Simulation summary

formula & symmetry & case & method & result & observed \\
\hline
HfVN$_{2}$ & P-6m2 & (11-20) slab, thickness t = 7.3 Å & DFT (r2SCAN) & density of states within about 0.2 eV of the Fermi level 0.519 states/eV per atom & - \\
Bi$_{2}$Se$_{3}$ & Pnma & (010) slab, thickness t = 6.2 Å & HSE06@PBE & calculated band gap 1.7 eV & bulk Bi2Se3 (tetradymite, R-3m): band gap 0.27 eV (298 K) \\
Sn2SSe2Te & Pm & sheet, 1 layer & r2SCAN+D3(BJ) & formation energy -0.3 eV per atom & - \\
InGaS$_{3}$ & R32 & - & DFT (PBE) & calculated band gap 0.2 eV & InGaS3 (P61): band gap 2.73 eV (imaging spectroscopic ellipsometry) \\